Simulation summary

crystal, space group, case, method, remark, result, experiment
Zr2MoGe2, P4/mbm, biaxially strained by +1% in the (100) plane, r2SCAN, -, "energy relative to the unstrained cell 2.139 meV/atom; mean in-plane stress, positive in tension 2.033 GPa", -
hexagonal VB2, -, biaxially strained by -1.6% in the (0001) plane, r2SCAN, -, lowest optical phonon at the zone centre (negative if imaginary) 493.2 cm⁻¹, -
double perovskite LiLa2RuO6, -, biaxially strained by -2.4% in the (001) plane, HSE06, -, onset of strong absorption (10 per μm) 3.545 eV; reflectance at 589 nm 17.03 %; refractive index at 589 nm 2.405; extinction coefficient at 589 nm 0.000; refractive index at 193 nm 2.792; extinction coefficient at 193 nm 0.416, -
MnGeTe3, R-3, spins antiparallel between neighbouring (0001) planes, HSE06, -, net magnetic moment 0.00 μB per atom, -
K2MnCl4Br2, I4/mmm, +1.2% uniaxial strain along [001], WC, -, net magnetic moment 0.33 μB per atom, -
YMo4Cu3O12, Im-3, -, PBEsol, -, density of states within about 0.4 eV of the Fermi level 0.528 states/eV per atom; shear modulus (Hill average) 65.90 GPa; Young's modulus (Hill average) 180.4 GPa; elastic constant C11 416.0 GPa; elastic constant C12 136.4 GPa; elastic constant C44 37.70 GPa, -
Mg7Se5Te2, R3m, -, MACE-MPA-0 (machine-learned potential), without LO-TO splitting, highest zone-center phonon frequency 302 cm⁻¹, -
SiSe2, Ibam, at 2 GPa, HSE06+D3, -, lattice constant a 5.630 Å; lattice constant c 5.765 Å; density 4.008 g/cm³; mean distance to the nearest neighbour 2.265 Å; shortest distance from Si to its first shell of neighbours 2.265 Å; longest distance from Si to its first shell of neighbours 2.265 Å, "SiSe2 (Ibam): a = 6.003 Å (quoted from Pearson's Handbook, on the paper's own axes); SiSe2 (Ibam) at ambient pressure: density = 3.65 g/cm³"